DFT results

zirconium cobalt selenide Zr6CoSe2 (P-62m) by MACE-MPA-0 (machine-learned potential) → volume per atom 19.3 Å3/atom
Sr4ZnIn intermetallic (P4/mmm) by r2SCAN → volume per atom 39.2 Å3/atom
titanium niobium oxide TiNbO4 (I-4m2), +2% uniaxial strain along [001] by r2SCAN-L → volume per atom 12.5 Å3/atom
CsCl-type FeSi, -1% biaxial strain in the (111) plane by r2SCAN → volume per atom 10.0 Å3/atom
WNb intermetallic (P42/mmc) by PBEsol → volume per atom 16.8 Å3/atom
niobium vanadium carbide NbV2C2 (R-3m) by PET-OMAD-S (machine-learned potential) → volume per atom 10.9 Å3/atom
Ga3AlB3N7 (R3m), at 4 GPa by r2SCAN → volume per atom 8.8 Å3/atom
alpha-quartz GeO2 (P3121), -1.6% uniaxial strain along [1-100] by rigid-ion Morse (force field) → volume per atom 16.3 Å3/atom [measured: unstrained GeO2 (P3221): volume = 13.53 Å³/atom (diffraction)]